Calculated properties

| formula | symmetry | case | functional | atomic volume [A^3/atom] | observed |
|---|---|---|---|---|---|
| YAg2Al2 | I4/mmm | - | PBEsol | 19.6 | - |
| C₁₈H₁₆N₂O₄ | P1̄ | - | r2SCAN+D3(BJ) | 9.2 | volume = 9.92 Å³/atom (293 K, diffraction) |
| HfPdPtAl | F4̄3m | - | LDA | 15.8 | - |
| TiPt₂SSe₅ | P3m1 | ε_biax = +1% in the (0001) plane | rev-vdW-DF2 | 21.0 | - |
| NaUSe₄ | R3̄m | - | PBEsol | 24.9 | - |
| chlorine (Cl) | Cmce | at p = 1.5 GPa | LDA | 20.5 | Cl (Cmce) at ambient pressure: volume = 28.35 Å³/atom (100 K, diffraction) |
| Sc₂H₂IBr₃ | P3m1 | - | rev-vdW-DF2 | 20.4 | - |
| HfTi₂PdNi₃P₄ | Pm | - | MACE-MPA-0 (machine-learned potential) | 14.4 | - |